Calculated properties

We ran PBE on zinc-blende CdTe (uniaxial [111] strain of +2.4%) and found that its E_strain is 1.911 meV per atom and its σ (uniaxial, tension positive) is 1.161 GPa.

When perovskite-type Mn4C (Pm-3m, cubic) is calculated with PBEsol (remark: doubtful), the electronic DOS in a window of about ±0.2 eV centered on the Fermi energy is 0.797 states/eV per atom and the largest local magnetic moment (spin contribution) is 3.156 μB.

In the lab, unstrained Ba2Ge (Pnma) shows a volume of 38.42 Å³/atom (diffraction). When Ba2Ge (Pnma, orthorhombic) (uniaxial [100] strain of +2%) is calculated with SevenNet-l3i5+D3(BJ) (machine-learned potential), the average volume per atom is 38.9 A^3/atom.

In experiments on BN (P-6m2), the optical gap is 6.04 eV (deep-UV cryogenic micro-photoluminescence of the exciton). When BN (P-6m2, hexagonal) is calculated with HSE06@PBE, the calculated VBM–CBM gap is 5.63 eV.

We ran PBE on Nb4SiCN2 (C2/m, monoclinic) (+4.5% isotropic strain within the (001) plane) and found that its lattice parameter along the a axis is 10.80 Å, its unit-cell edge length b is 3.233 Å, its c-axis lattice parameter is 6.616 Å, its mass per unit volume is 6.376 g/cm3, its nearest-neighbor distance averaged over all atoms is 2.207 Å and its shortest C–neighbor distance in the first coordination shell is 2.083 Å.

When Co2PtAl4 (Cm) is calculated with r2SCAN, the electronic DOS in a window of about ±0.2 eV centered on the Fermi energy is 0.299 states/eV per atom, the spin polarization near EF is -20.96 % and the largest local magnetic moment (spin contribution) is 1.106 μB.

When Ni2InSb (Pmn21) is calculated with PET-OMat-S (machine-learned potential), the lowest ω_opt(Γ) (< 0 if imaginary) is 77.81 cm⁻¹.

As measured, ZnO (P63mc) has a volume of 11.80 Å³/atom (diffraction). We ran LDA on rock-salt ZnO and found that its average volume per atom is 9.4 A^3/atom.

As measured, TaLiO3 (R3c) has a band gap of 4.71 eV (UV absorption edge). When TaLiO3 (R-3c, rhombohedral) is calculated with PBE, the calculated VBM–CBM gap is 3.32 eV.

When B2 TiAl (Pm-3m) is calculated with PBEsol+U, the electronic DOS in a window of about ±0.2 eV centered on the Fermi energy is 1.162 states/eV per atom and the average vF is 2.718 10⁵ m/s.

Experimentally, Ta2CoO6 (P42/mnm) has a volume of 11.43 Å³/atom (diffraction). We ran PBEsol on Ta2CoO6 (P4_2/mnm, tetragonal) and found that its average volume per atom is 11.3 A^3/atom.

Experimentally, unstrained WO3 (phase not stated) has a band gap of 2.7 eV (indirect, approximate). We ran HSE06@PBE on ReO3-type WO3 (-1% isotropic strain within the (110) plane) and found that its calculated VBM–CBM gap is 2.12 eV.

We ran rev-vdW-DF2 on K2SiO3 (C2/c, monoclinic) (at the lattice parameters of K2CO3) (remark: doubtful) and found that its directionally averaged hole effective mass (harmonic mean) is 2.572 m₀.

When ordered MgSe0.75Te0.25 (P3m1, trigonal) (uniaxial [1-100] strain of +1.6%) is calculated with PBEsol, the average strain perpendicular to the loading direction is -0.583 %.

When TiHfSnBaO6 (F-43m, cubic) is calculated with PBEsol, the average volume per atom is 13.1 A^3/atom.

We ran WC on Sn3TiS4Se4 (C2/m, monoclinic) (uniaxial [001] strain of -2.4%) and found that its electronic DOS in a window of about ±0.4 eV centered on the Fermi energy is 0.267 states/eV per atom.

We ran revPBE on NbTaO5 (I4mm, tetragonal) and found that its calculated VBM–CBM gap is 1.40 eV.

We ran PBE on Mg2HfGeO6 (R3) (+1.5% biaxial strain in the (0001) plane) (remark: doubtful) and found that its directionally averaged hole effective mass (harmonic mean) is 1.128 m₀.

When Ni6CoPt (R-3m, rhombohedral) is calculated with SCAN, the net magnetic moment μ is 0.77 Bohr magnetons per atom.

When AgCsCl2 (Cmcm, orthorhombic) is calculated with PBEsol, the directionally averaged hole effective mass (harmonic mean) is 1.270 m₀.

In the lab, unstrained ZnGeN2 (Pna21) shows a highest zone-centre phonon of 785.9 cm⁻¹ (single crystal, polarized micro-Raman). When ZnGeN2 (R3m, rhombohedral) (uniaxial [0001] strain of -2%) is calculated with PET-OMAD-S+D3(BJ) (machine-learned potential) (remark: without LO-TO splitting), the highest phonon wavenumber at q = 0 (without LO–TO splitting) is 793 cm⁻¹.

We ran vdW-DF on NaAgCl2 (P4/mmm) and found that its average volume per atom is 24.0 A^3/atom.

When LiZn4PBi2 (P4/mmm, tetragonal) is calculated with PBEsol, the average volume per atom is 26.5 A^3/atom.

When TiMoWSi3 (Amm2, orthorhombic) is calculated with MACE-MPA-0 (machine-learned potential), the bulk modulus B0 is 219 GPa.